Formula, Symmetry, System, Method, Remark, Result, experiment
Nb2SSe3, P3m1, -, PBE+D2, doubtful, DOS within ~0.4 eV of EF 0.704 states/eV per atom, -
SnSSe, No. 156, -, vdW-DF, -, theoretical largest eigenvalue gap in the neighborhood of the Fermi level 0.464 eV; theoretical gap between the highest occupied and lowest unoccupied levels 0.464 eV, "SnSSe (alloy, P-3m1): band gap 1.59 eV (nanostructure, diffuse reflectance)"
InAlO3, No. 161, -, GGA-PBEsol, -, hole effective mass (harmonic mean over directions) 2.686 m₀, -
Hf2Ti2NbC2N3, No. 44, -, GGA-PBE, doubtful: it includes the strain energy of another functional's geometry, enthalpy of formation -1.33 eV atom⁻¹, -
Al3As2Bi, I-4m2, "(100) surface, 8.3 Å film", RPBE, -, ionization potential 4.31 eV, -
HZO (HfZrO4), No. 59, "(010) surface, 7.1 Å thick film", GGA-PBEsol, -, electron affinity χ 2.37 eV, -
SnSTe, No. 156, -, PBEsol+D3, -, DOS within ~0.2 eV of EF 0.320 states/eV per atom, -
Zr2AlN, P63/mmc, "(10-10) surface, 14.1 Å film", GGA-PBEsol, doubtful: it includes the strain energy of another functional's geometry, surface energy 2.54 J/m2, -
HfTi2(100) slab, No. 12, 10.6 Å thick film, r2SCAN+D3(BJ)-ATM+SOC, -, DOS within ~0.2 eV of EF 1.192 states/eV per atom, -
chalcopyrite zinc tin phosphide(110) slab, No. 122, 5.9 Å thick film, PET-OMat-S (machine-learned potential), -, surface energy 0.71 J/m2, -
GaBi, -, "(110) film, about 13 Å thick", GGA-PBEsol, doubtful, DOS within ~0.2 eV of EF 0.052 states/eV per atom, -
Pt2Si3(0001) slab, No. 194, 12.1 Å thick film, r²SCAN, -, surface energy 1.28 J/m2, -
Mg5Pb(10-10) slab, No. 189, 9.6 Å thick film, EAM (force field), -, surface energy 0.45 J/m2, -
MgZn3O4, No. 156, "neutral Mg(Zn) center (site 1 of 6), vs. pure elements, 48 atoms/cell", MACE-MPA-0 (machine-learned potential), -, E_f -2.41 eV, -
B2 ruthenium aluminide(110) slab, No. 221, 8.4 Å thick film, GGA-PBE, -, DOS within ~0.2 eV of EF 0.850 states/eV per atom, -
Al2Cu(001) slab, No. 10, 6.6 Å thick film, PET-OMat-S (machine-learned potential), -, surface energy 0.93 J/m2, -
BaCu, No. 194, -, GGA-PBE, -, volume 36.1 Å^3/atom, -
In3GaSe3S, Pm, "sheet, 1 layer", r2SCAN+D3(BJ), -, average electron effective mass 0.20 m₀, -
PbCdTe2, R-3m, "(10-10) surface, 5.2 Å film", GGA-PBE, -, electron affinity χ 3.99 eV, -
GaAl3, No. 65, -, LDA, -, DOS within ~0.4 eV of EF 0.394 states/eV per atom, -
PbSnTe2, -, "(110)-oriented slab, ~10 Å thick ({100} of the parent cubic lattice), outermost Sn replaced by Cd", LDA, doubtful, WF 4.96 eV, -
InBP2, No. 160, "neutral V(In) center, calculated in a cell of 28 atoms", LDA, -, mean outward NN displacement Δr around the defect -0.406 Å; max. displacement of host atoms 0.595 Å, -
Co3Ag3Cu3In2Pd, No. 156, -, GGA-PBEsol, -, "DOS within ~0.4 eV of EF 0.683 states/eV per atom; electron spin polarization in an energy window around EF -47.15 %; maximum spin magnetic moment on a single atom 1.579 Bohr magnetons; energy of mixing ΔE_mix (reference states: CoAgCuIn and CoAgCuPd, both in space group P3m1) -31.61 meV per atom", -
quartz-type germanium dioxide, -, "N(O) center, 16.7% N substitution", GGA-PBE, -, cell spin magnetic moment 1 Bohr magnetons; maximum spin magnetic moment on a single atom 0.612 Bohr magnetons, -
alpha-tin monoxide, No. 129, "ultrathin sheet, 4 monolayers", rev-vdW-DF2, -, cleavage energy Ecl 0.42 J/m2, -
W4Ge3Si5, No. 8, "neutral V(Ge) center (site 1 of 3), vs. pure elements, 36 atoms/cell", r²SCAN, doubtful: it includes the strain energy of another functional's geometry, E_f 1.49 eV, -
B20 nickel monosilicide(001) slab, No. 198, 4.5 Å thick film, GGA-PBEsol, -, surface energy 1.19 J/m2, -
CoAuSi4, R-3m, "(11-20) surface, 7.8 Å film", LDA, -, DOS within ~0.2 eV of EF 0.421 states/eV per atom, -
Bi2O2Se, I4/mmm, "(101) surface, 11.1 Å film", GGA-PBEsol, -, surface energy 0.51 J/m2, -
RuNi, -, "(100) film, about 8 Å thick ({111} on the underlying cubic axes), with Co for the outermost Ni", revPBE, -, DOS within ~0.2 eV of EF 1.393 states/eV per atom; electron spin polarization in an energy window around EF -21.65 %; maximum spin magnetic moment on a single atom 1.484 Bohr magnetons, -
AlW2Mo3, No. 6, -, SevenNet-0 (machine-learned potential), -, volume 15.9 Å^3/atom, -
Sn3C2Ge(11-20) slab, No. 156, 7.6 Å thick film, r²SCAN, -, electron affinity χ 4.15 eV, -